Computed values

Compound & Space group & System & Theory & Remark & Result & expt. \\
\hline
Li7Fe9O16 & P1 & - & r2SCAN+U & - & magnetic moment 0.09 μB/atom & - \\
Cs3As & Pm-3m & - & r2SCAN+rVV10 & - & volume 42.2 Å³/atom & Cs3As (P63cm): volume = 46.77 Å³/atom (293 K, diffraction) \\
VW9 & I4/mmm & - & DFT (r2SCAN) & - & volume 15.6 Å³/atom & - \\
NiCo2ReO6 & R3 & - & r2SCAN+U & - & magnetic moment 0.30 μB/atom & - \\
Na3Mn4P4 & P4mm & - & DFT (r2SCAN) & - & formation energy -0.63 eV/atom & - \\
Ni3Be & P4/mmm & - & DFT (r2SCAN) & the magnetic order is undecided & largest atomic moment 0.74 μB; magnetisation 0.00 T; size of the spin polarisation at Fermi level 0.0 %; lead of parallel spins over the best other order -4 meV per magnetic atom & - \\
Co8O9 & P-31m & - & r2SCAN+U & - & largest atomic moment 2.53 μB; magnetisation 0.00 T; lead of parallel spins over the best other order -51 meV per magnetic atom & - \\
NpFe2Ge2 & C2/m & - & DFT (r2SCAN) & - & calculated band gap 0.00 eV & - \\
AuI2Br & C2/m & - & r2SCAN+rVV10 & - & magnetic moment 0.00 μB/atom & - \\
YBiO2I2 & P4mm & - & hybrid DFT (HSE06) & - & calculated band gap 2.65 eV & - \\
BaHgPb & P63/mmc & - & DFT (r2SCAN) & - & shear modulus 18 GPa; Young's modulus 46 GPa & - \\
ordered LaOBr0.75Cl0.25 & Amm2 & - & hybrid DFT (HSE06) & - & formation energy -3.20 eV/atom & - \\
NaFeO3 & Pnma & - & DFT-PBE & - & largest atomic moment 2.03 μB; magnetisation 0.00 T; size of the spin polarisation at Fermi level 0.0 %; lead of parallel spins over the best other order -7 meV per magnetic atom & - \\
Cd2V2O7 & P-31m & - & r2SCAN+U & - & volume 16.6 Å³/atom & Cd2V2O7 (P-1): volume = 12.79 Å³/atom (296 K, diffraction) \\
Sc2WNi2C5 & I4/mmm & - & DFT (r2SCAN) & - & magnetic moment 0.00 μB/atom & - \\
Fe5V3O12 & C2 & - & r2SCAN+U & - & formation energy -1.98 eV/atom & - \\
CoAsTe & P2_13 & - & hybrid DFT (HSE06) & - & calculated least direct gap 1.17 eV & - \\
2H-LiNbSe2 & P6_3/mmc & - & vdW-DF-cx & - & density 5.99 g/cm³ & - \\
BeCN2 & I-4m2 & - & DD-r2SCANH & - & calculated band gap 6.27 eV & - \\
LaPtB & P2_13 & - & DFT (r2SCAN) & - & shear modulus 17 GPa; Young's modulus 48 GPa & - \\
Pb2CoTaO6 & I4mm & - & DFT (r2SCAN) & - & volume 13.7 Å³/atom & - \\
TlMn2F5 & Cmmm & - & a test of r2SCAN+U's magnetic order (no splitting calculated) & - & mean altermagnetic splitting in HSE06 0.000 eV & - \\
Li4MgNi3O8 & R-3m & - & r2SCANh & - & formation energy -1.79 eV/atom & - \\
BaBi2Sb & P3121 & metal: Li, role: anode & optB86b-vdW & - & mean voltage with Li down to 0.05 V 0.77 V; capacity for Li down to 0.05 V 277 mAh/g; change of volume with Li down to 0.05 V 92 % & - \\
Li4MgNiSn2 & R3m & - & DFT (r2SCAN) & - & magnetic moment 0.00 μB/atom & - \\
CsTaSe3 & P6_3/mmc & - & r2SCAN+rVV10 & - & magnetic moment 0.00 μB/atom & - \\
Rb2AgCuF6 & Fm-3m & - & DFT (r2SCAN) & - & volume 15.2 Å³/atom & - \\
YbSb2O4Cl & P2_1/c & - & DFT (r2SCAN) & - & calculated least direct gap 0.27 eV & - \\
Sr3CuFe2O8 & Pmmm & - & DFT (r2SCAN) & - & volume 12.0 Å³/atom & - \\
Cs2PdI5Br & I4mm & - & r2SCAN+rVV10 & - & volume 38.8 Å³/atom & - \\
Nb2IrB2 & Cmmm & - & DFT-PBE & - & formation energy -0.69 eV/atom & - \\
AuInS2 & R-3m & - & r2SCAN+rVV10 & - & volume 23.4 Å³/atom & - \\